Calculated properties

## rutile-type SiO2
PBE0@PBE results
calculated band gap: 8.26 eV
experimental value: optical gap 8.75 eV (single crystal, 290 K, optical absorption threshold)

## double perovskite Sr2AlNbO6, +1.6% uniaxial strain along [110], other dimensions held
DFT-r2SCAN results
calculated band gap: 3.42 eV

## trigonal Pt7Ni2 (#162), at 2.5 GPa
DFT (LDA) results
calculated band gap: 0.00 eV

## MgIn2P2 (P63/mmc)
DFT-PBEsol results
calculated band gap: 0.00 eV

## monoclinic SeOF2 (#11), at 4 GPa
sX-LDA results
calculated band gap: 5.11 eV

## monoclinic Nb6C2ON3 (#8), +2.4% biaxial strain in the (001) plane, other dimensions held
DFT-HSE06 results
calculated band gap: 0.00 eV

## tetragonal Pb2GaNbO6 (#123)
optB88-vdW results
calculated band gap: 1.21 eV

## hexagonal Hf2CSi (#194)
PBEsol+SOC results
calculated band gap: 0.00 eV

## orthorhombic HfS2 (#61)
DFT-HSE06 results
calculated band gap: 2.09 eV
experimental value: HfS2 (P-3m1): band gap 1.96 eV

## monoclinic Bi2InSe4Cl (#12)
DFT-r2SCAN results
remark: doubtful: it relaxed to a cell whose proportions differ from the given one's by over 8%
calculated band gap: 1.63 eV

## MgGeN2 (R3m), +2% biaxial strain in the (10-10) plane
N12-SX results
calculated band gap: 1.49 eV
experimental value: MgGeN2 (Pna21): band gap 4.28 eV (film, optical transmittance)

## orthorhombic Mo3V (#63)
MVS results
calculated band gap: 0.00 eV

## half-Heusler HfPdSn (F-43m), +1.2% biaxial strain in the (111) plane
revM11 results
calculated band gap: 3.99 eV

## tetragonal LaHg3Al (#107)
HSEsol results
calculated band gap: 0.00 eV

## rhombohedral BaPdCuGa (#160)
DFT-HSE06 results
calculated band gap: 0.00 eV

## LaYNi4In2 (P-6m2)
DFT-HSE06 results
calculated band gap: 0.00 eV